| Crystal | Symmetry | System | Theory | Remark | Result | expt. |
|---|---|---|---|---|---|---|
| CsSnFBr₂ | #2 | neutral Cs vacancy (VCs), 30-site supercell | DFT (LDA) | - | theoretical largest energy gap near the Fermi level 2.064 eV; theoretical energy gap between occupied and unoccupied states 0.284 eV | - |
| Ba₃SnS₄ | #25 | neutral S vacancy (VS) (next to 5 Ba and 1 Sn), 32-site supercell | PBE0 | - | theoretical largest energy gap near the Fermi level 1.069 eV; theoretical energy gap between occupied and unoccupied states 0.773 eV | - |
| Cd₄ZnSe₄Te | #8 | neutral native Te interstitial (Teᵢ), 30-site supercell | PBEsol0 | - | theoretical largest energy gap near the Fermi level 1.958 eV; theoretical energy gap between occupied and unoccupied states 1.958 eV | - |
| NaC4N3 | P-1 | - | AK13 | - | theoretical largest energy gap near the Fermi level 4.161 eV; theoretical energy gap between occupied and unoccupied states 4.161 eV | - |
| Cs4FeO3 | P-1 | neutral Cs vacancy (site 4 of 4), 32-atom cell | DFT-HSE06 | - | theoretical largest energy gap near the Fermi level 1.698 eV; theoretical energy gap between occupied and unoccupied states 1.698 eV; net μ_spin per cell 15 μ_B; highest spin moment of any atom 3.568 μ_B | - |
| Rb₂AuBi | #63 | substitutional Mg impurity at the Au site (MgAu), Mg doping level: 12.5% | DFT-PBEsol | - | theoretical largest energy gap near the Fermi level 0.608 eV; theoretical energy gap between occupied and unoccupied states 0.000 eV | - |
| ScInAl2N4 | Pmm2 | neutral N vacancy (site 1 of 4), 32-atom cell | DFT-HSE06 | - | theoretical largest energy gap near the Fermi level 1.935 eV; theoretical energy gap between occupied and unoccupied states 0.000 eV | - |
| K₃NaZn₂Sn₂ | #6 | - | revM11 | - | theoretical largest energy gap near the Fermi level 4.471 eV; theoretical energy gap between occupied and unoccupied states 4.471 eV | - |
| Ga₅AlP₂As₄ | #156 | - | DFT-HSE06 | - | theoretical largest energy gap near the Fermi level 1.567 eV; theoretical energy gap between occupied and unoccupied states 1.567 eV | - |
| Ga₆PAs₃Sb₂ | #5 | - | HLE16 | - | theoretical largest energy gap near the Fermi level 0.493 eV; theoretical energy gap between occupied and unoccupied states 0.493 eV | - |
| lithium niobate-type magnesium titanium trioxide | - | - | DFT-HSE06 | - | theoretical largest energy gap near the Fermi level 5.114 eV; theoretical energy gap between occupied and unoccupied states 5.114 eV | MgTiO3 (geikielite, R-3): band gap = 3.7 eV |
| MgSnO2 | Fmm2 | Na substituting for Mg (site 1 of 2), 16.7% Na | r²SCAN+rVV10 | - | theoretical largest energy gap near the Fermi level 2.869 eV; theoretical energy gap between occupied and unoccupied states 0.000 eV | - |
| zinc metasilicate (ZnSiO₃) | #72 | substitutional Te impurity at the Si site (TeSi), 1/8 substitution | DFT-HSE06 | - | theoretical largest energy gap near the Fermi level 5.099 eV; theoretical energy gap between occupied and unoccupied states 5.099 eV | - |
| KCuS | P63/mmc | - | DD-RSH-CAM | - | theoretical largest energy gap near the Fermi level 2.367 eV; theoretical energy gap between occupied and unoccupied states 2.367 eV | - |
| Tl2MnSnTe4 | I-42m | Mg substituting for Tl, 1 in 8 | DFT-HSE06 | not the ground state | theoretical largest energy gap near the Fermi level 0.493 eV; theoretical energy gap between occupied and unoccupied states 0.493 eV; net μ_spin per cell 19 μ_B; highest spin moment of any atom 4.635 μ_B | - |
| ScInSe₂ | #166 | neutral Sc vacancy (VSc), 28-site supercell | DFT-HSE06 | - | theoretical largest energy gap near the Fermi level 0.608 eV; theoretical energy gap between occupied and unoccupied states 0.000 eV | - |
| BaP3 | C2/m | Sn substituting for P (3-fold site), 1 in 24 | AM05 | - | theoretical largest energy gap near the Fermi level 0.344 eV; theoretical energy gap between occupied and unoccupied states 0.000 eV | - |
| calcium metastannate (CaSnO₃) | #148 | - | MS-PBEl | - | theoretical largest energy gap near the Fermi level 3.594 eV; theoretical energy gap between occupied and unoccupied states 3.594 eV | band gap = 4.4 eV (powder, optical absorption) |
| Sr2YTaO6 | P21/c | V substituting for Ta, 1 in 4 | DFT-r2SCAN | - | theoretical largest energy gap near the Fermi level 2.396 eV; theoretical energy gap between occupied and unoccupied states 2.396 eV | undoped Sr2YTaO6 (P21/c): optical gap = 4.7 eV (at room temperature, from the onset of optical absorption) |
| NaCuS | #194 | neutral Na-on-Cu antisite defect (NaCu), 24-site supercell | MVS | - | theoretical largest energy gap near the Fermi level 1.203 eV; theoretical energy gap between occupied and unoccupied states 1.203 eV | - |
| TiSi6C7 | Imm2 | Ge substituting for C (site 4 of 4), 2.86% Ge | DFT-HSE06 | - | theoretical largest energy gap near the Fermi level 1.739 eV; theoretical energy gap between occupied and unoccupied states 1.739 eV | - |
| 1T-hafnium(IV) sulfide | #164 | - | DFT-PBEsol | - | theoretical largest energy gap near the Fermi level 0.998 eV; theoretical energy gap between occupied and unoccupied states 0.998 eV | band gap = 1.7 eV |
| KBa₂TlI₆ | #146 | neutral I vacancy (VI) (site 1 of 2), 30-site supercell | DFT-HSE06 | - | theoretical largest energy gap near the Fermi level 3.027 eV; theoretical energy gap between occupied and unoccupied states 0.976 eV; net μ_spin per cell 1 μ_B; highest spin moment of any atom 0.231 μ_B | - |
| MgCd₄Se₂Te₃ | #8 | neutral Se-on-Te antisite defect (SeTe) (next to 3 Cd and 1 Mg), 30-site supercell | TASK | - | theoretical largest energy gap near the Fermi level 2.092 eV; theoretical energy gap between occupied and unoccupied states 2.092 eV | - |